DFT results

At the LAK level, K2PtTe2 (Immm) shows a volume of 34 Å³ per atom.

According to TM, Nb2WMo (P4mm) has a volume of 17 Å³ per atom.

According to r2SCAN, Ag2PtPd (P4/mmm) has a volume of 16 Å³ per atom.

At the MS-B86bl level, CdCN2 (R-3m) shows a volume of 14 Å³ per atom. Measurements on CdCN2 (R-3m) find a volume of 13.10 Å³/atom (diffraction).

At the r2SCAN level, Sc9NiPd2 (Immm) shows a volume of 21 Å³ per atom.

At the PBEsol level, LiIBr2 (R-3m) shows a volume of 30 Å³ per atom.

At the rVV10 level, SnPt2S6 (C2/m) shows a volume of 21 Å³ per atom.

At the r2SCAN-L level, TaCo2Ni (P4/mmm) shows a volume of 12 Å³ per atom.

According to HSE12, Re3Sn (Pm-3n) has a volume of 16 Å³ per atom.

At the r2SCAN level, Ti3Pd (I4/mmm) shows a volume of 16 Å³ per atom.

At the SCAN level, Hf3MoRu2 (P4/mmm) shows a volume of 17 Å³ per atom.

According to SCAN+rVV10, Ti2ZrS5Se (P3m1) has a volume of 21 Å³ per atom.

At the r2SCAN level, Sr4AsBiO (I4mm) shows a volume of 30 Å³ per atom.

According to PET-OMAD-S (machine-learned potential), Sc3InN4 (I4/mmm) (under uniaxial strain of +2% in the [001] direction) has a volume of 12 Å³ per atom.

According to PBEsol, rhombohedral ScCuO2 has a volume of 13 Å³ per atom. When it is measured, the volume is 12.75 Å³/atom (diffraction).

At the SCAN level, SrPtZn (P63/mmc) shows a volume of 23 Å³ per atom.

At the HSE06 level, BaNiCu2 (R3m) shows a volume of 21 Å³ per atom.

At the r2SCAN+SOC level, GaAl3N2As2 (P3m1) shows a volume of 16 Å³ per atom.

At the LDA level, BaSrAu2P2 (Imm2) shows a volume of 23 Å³ per atom.

According to HISS, RbAu3Si (R3m) (+1% biaxial strain in the (11-20) plane) has a volume of 24 Å³ per atom.

According to r2SCAN, NiAg3 (Pm-3m) has a volume of 16 Å³ per atom.

According to HSE06+D3(BJ), Hf3S2Se2Te2 (C2/m) has a volume of 25 Å³ per atom.

According to HSE06, LuMn2Ge2 (Fmmm) (remark: doubtful) has a volume of 19 Å³ per atom.

According to r2SCAN+SOC, GeO2 (Ima2) (-1% uniaxial strain along [100]) has a volume of 19 Å³ per atom. Experimentally, unstrained GeO2 (P42/mnm) has a volume of 9.21 Å³/atom (diffraction).